{"formula": "Sn3SSe5", "sg": "P31m", "case": "neutral Sn vacancy defect, 27 atoms/cell", "expt.": "undoped Sn3SSe5 (alloy, P-3m1): optical gap 1.41 eV (300 K, piezoreflectance)", "xc": "r2SCAN", "remark": "doubtful: the cell, or its vacuum, may be too small for this result", "calculated widest DOS gap near the Fermi level EF [eV]": 0.736, "calculated electronic gap between occupied and empty levels [eV]": 0.736}
{"formula": "TiMoS4", "sg": "P-6m2", "case": "N substituting for S (next to 3 Ti), 1 in 16", "xc": "PBE+D3(BJ)", "substitution energy [eV]": 0.99}
{"formula": "Zn4SO3", "sg": "P-43m", "case": "F atom occupying an O lattice site, 1 out of 12", "xc": "PBE", "remark": "doubtful", "substitution energy [eV]": -0.55}
{"formula": "CoGe2", "sg": "P-3m1", "case": "(10-10) surface, 5.3 Å film", "xc": "PBE", "remark": "doubtful", "largest atomic spin magnetic moment [μB]": 0.688}
{"formula": "ordered W0.5Mo0.5STe", "sg": "Cm", "case": "free-standing 2D crystal, layer count 2", "xc": "r2SCAN+D3(BJ)", "calculated lowest direct band-gap energy E_dir [eV]": 1.352}
{"formula": "InGa2AlP4", "sg": "C2", "xc": "PET-OMAD-S (machine-learned potential)", "V/N [A^3/atom]": 21.5}
{"formula": "cubic perovskite KMgF3", "sg": "Pm-3m", "case": "Al substituting for Mg, 1 in 7", "xc": "PBE", "substitution energy [eV]": 3.61}
{"formula": "ordered NbAs0.5P0.5 (010)", "sg": "Imm2", "case": "3.4 Å thick film", "xc": "PBE", "electron affinity (EA) [eV]": 4.73}
{"formula": "Hf2CO", "sg": "R-3m", "xc": "PBEsol", "DOS near EF (about ±0.2 eV) [states/eV per atom]": 0.262, "mean carrier speed at the Fermi energy [10⁵ m/s]": 7.249, "polycrystalline shear modulus in the Voigt-Reuss-Hill approximation [GPa]": 121.5, "isotropic Young's modulus in the Voigt–Reuss–Hill (VRH) scheme [GPa]": 308.8, "elastic stiffness coefficient c11 [GPa]": 400.8, "elastic stiffness coefficient c12 [GPa]": 148.2}
{"formula": "Ru2FeSn", "sg": "Fm-3m", "expt.": "saturation moment per atom 0.825 μB (Heusler, 77 K, in a field of 7 kOe)", "xc": "r2SCAN", "magnetic moment per atom [μB/atom]": 1.09}
{"formula": "Li2AgPd", "sg": "Fm-3m", "xc": "LDA", "lattice parameter a [Å]": 5.936, "mass density [g/cc]": 7.247, "average nearest-neighbor distance [Å]": 2.570, "separation of the closest pair of atoms [Å]": 2.570}
{"formula": "HfZr3O8", "sg": "I-42m", "case": "neutral H interstitial, 24-atom cell, from the pure elements", "xc": "PBEsol", "E_form [eV]": 2.63}
{"formula": "InGa2Al2As2P3", "sg": "Cm", "xc": "PBE", "ΔE_mix vs. Cm InGa2Al2As5 and Cm InGa2Al2P5 [meV/atom]": 3.765, "hole eff. mass (directional harmonic avg.) [m_0]": 0.194}
{"formula": "BAs", "sg": "P63/mmc", "case": "sheet, 2 layers", "xc": "HSE06", "ionization potential (IP) [eV]": 5.25}
{"formula": "ZrNbCN (11-20)", "sg": "R3m", "case": "6.4 Å thick film", "xc": "r2SCAN", "vacuum work function [eV]": 3.32}
{"formula": "Hf3C2N", "sg": "Immm", "xc": "rev-vdW-DF2", "DOS near EF (about ±0.4 eV) [states/eV per atom]": 0.183}
{"formula": "NiCu2 (111)", "sg": "Fm-3m", "case": "9.5 Å thick film", "xc": "WC", "vacuum work function [eV]": 5.10}
{"formula": "TiTa (100)", "sg": "Cmmm", "case": "4.9 Å thick film", "xc": "PBEsol", "DOS near EF (about ±0.2 eV) [states/eV per atom]": 1.372}
{"formula": "RbInS2", "sg": "I4/mcm", "case": "neutral S vacancy defect, 32 atoms/cell", "xc": "r2SCAN", "average outward relaxation of the first-neighbor shell around the defect [Å]": -0.196, "maximum displacement of a host atom from its unrelaxed position [Å]": 0.239}
{"formula": "Mn3Ir2Al3", "sg": "P-6m2", "xc": "optB88-vdW", "DOS near EF (about ±0.4 eV) [states/eV per atom]": 0.554, "largest atomic spin magnetic moment [μB]": 3.276}
{"formula": "WMoC", "sg": "P3m1", "xc": "PET-OMAD-S (machine-learned potential)", "remark": "without LO-TO splitting", "highest Γ-point phonon frequency [cm-1]": 639}
{"formula": "ordered W0.75Mo0.25Si2", "sg": "P2/m", "case": "Ge atom occupying a Si lattice site (site 4 of 4), 1 out of 16", "xc": "PBE", "substitution energy [eV]": 0.74}
{"formula": "ordered Hf0.5Zr0.5As2", "sg": "Pmn2_1", "xc": "LDA", "E_f [eV/atom]": -0.90}
{"formula": "Ti2HfCN2", "sg": "P-3m1", "case": "(10-10) surface, 5.3 Å film", "xc": "WC", "vacuum work function [eV]": 3.62}
{"formula": "TiPtSe2Te2", "sg": "Pm", "case": "P substituting for Se (next to 1 Pt and 2 Ti), 1 in 8", "xc": "r2SCAN+D3(BJ)", "substitution energy [eV]": 1.18}
{"formula": "LiPdAl2", "sg": "Fm-3m", "case": "Mn atom occupying a Li lattice site, 1 out of 8", "xc": "LDA", "DOS near EF (about ±0.4 eV) [states/eV per atom]": 0.275}
{"formula": "Ni4FeRu3", "sg": "R-3m", "case": "Co substituting for Ni (next to 6 Ni and 6 Ru), 25% Co", "xc": "PBE", "lattice parameter a [Å]": 5.180, "length of lattice vector c [Å]": 12.67, "⟨d⟩ from the doped site to its 12 NNs [Å]": 2.589, "ΔV_atom/V_atom [%]": 0.181}
{"formula": "ordered Na2Si0.5Ge0.5O3", "sg": "Cm", "xc": "MACE-MPA-0 (machine-learned potential)", "V/N [A^3/atom]": 13.9}
{"formula": "ordered Hf0.4Zr0.6S2", "case": "free-standing 2D crystal", "xc": "revPBE", "ionization potential (IP) [eV]": 6.31}
{"formula": "ordered In0.8Al0.2As", "sg": "R3m", "xc": "PET-OMAD-S (machine-learned potential)", "remark": "without LO-TO splitting", "highest Γ-point phonon frequency [cm-1]": 347}
{"formula": "demicheleite-(Br) (BiSBr)", "sg": "Pnma", "expt.": "volume 26.00 Å³/atom (diffraction)", "xc": "PBE+D3(BJ)", "V/N [A^3/atom]": 26.8}
{"formula": "Al2AsP", "sg": "P-4m2", "case": "S substituting for P, 10% S", "xc": "PBE", "lattice parameter a [Å]": 3.977, "length of lattice vector c [Å]": 5.597, "⟨d⟩ from the doped site to its 4 NNs [Å]": 2.465, "ΔV_atom/V_atom [%]": -0.369}